- Cu3Sn2Pb in R32, No. 155: GGA-PBEsol atomic volume 18.9 Å³ per atom
- HfPd2O6 in P-31m, No. 162: vdW-DF-cx atomic volume 11.2 Å³ per atom
- ordered CaZnGe0.5Sn0.5 in P-6m2, No. 187: PET-OMat-S (machine-learned potential) atomic volume 23.4 Å³ per atom
- ordered Rb0.5K1.5NaSb in P3m1, No. 156: HSE atomic volume 38.8 Å³ per atom
- AuPt2Zn in I-4m2, No. 119: vdW-DF3-opt1 atomic volume 15.3 Å³ per atom
- ZrTa3C4 in Pm-3m, No. 221: HISS+SOC atomic volume 11.3 Å³ per atom
- Y4PSb3 in Cmmm: PET-OMAD-S (machine-learned potential) atomic volume 26.8 Å³ per atom
- Zn3CoN in P4/mmm, No. 123: GGA-PBEsol atomic volume 12.3 Å³ per atom
- ScRh2NiB in P4/mmm, No. 123, biaxial ε_∥ = -1.5%, (110) plane: MACE-MPA-0 (machine-learned potential) atomic volume 13.1 Å³ per atom
- Nb2MoW in Ama2: GGA-PBEsol atomic volume 16.7 Å³ per atom
- Sr2PbO4-type cadmium stannate: HSE atomic volume 12.7 Å³ per atom; vs measured: volume = 12.51 Å³/atom (diffraction)
- cesium graphite in P6/mmm, No. 191: r²SCAN+rVV10 atomic volume 14.1 Å³ per atom
- GaB3As2PSb in Cm: HSE atomic volume 16.3 Å³ per atom
- Nb3MoV8 in P-4m2, No. 115: PET-OMat-S (machine-learned potential) atomic volume 15.1 Å³ per atom
- ordered Mo0.75W0.25O3 in Cm, No. 8, biaxial ε_∥ = +1.2%, (001) plane: r²SCAN+SOC atomic volume 14.2 Å³ per atom
- Sc3Bi2Se in Immm, No. 71: optB88-vdW atomic volume 25.1 Å³ per atom